DFT results

Compound & Symmetry & Theory & Remark & Volume [Å³ per atom] & experiment \\
\hline
Au$_{4}$Ag$_{3}$Sn$_{2}$ & C2/m & MACE-MPA-0 (machine-learned potential) & - & 19.4 & - \\
inverse Heusler Fe$_{2}$NiGa & - & SevenNet-0 (machine-learned potential) & - & 11.9 & Fe2NiGa (Fm-3m): volume 12.07 Å³/atom (diffraction) \\
bismuth telluride & R3m & DFT-LDA & - & 33.3 & Bi2Te3 (R-3m): volume 33.95 Å³/atom (diffraction) \\
Mg4Pt4ZnIn3 & P-43m & r²SCAN & - & 20.4 & - \\
Ta$_{2}$IrAl$_{3}$ & P6$_{3}$/mmc & PET-OMat-S (machine-learned potential) & - & 15.5 & - \\
CsRbSc$_{2}$S$_{4}$ & Pm & r²SCAN & - & 25.3 & - \\
KScSe$_{2}$ & R3m & r²SCAN & - & 26.3 & - \\
MnPtSeS$_{3}$ & Pm & SCAN+rVV10 & not the ground state & 19.4 & - \\
AuAg$_{4}$ & I4/m & GGA-PBEsol & - & 16.7 & - \\
MoCo$_{2}$ & P6$_{3}$/mmc & GGA-PBEsol & - & 11.6 & - \\
Zr$_{4}$CoNi$_{3}$Bi$_{4}$ & P-43m & MACE-MPA-0 (machine-learned potential) & - & 20.4 & - \\
YTeBr & Pmmn & r2SCAN+D3(BJ) & - & 34.8 & - \\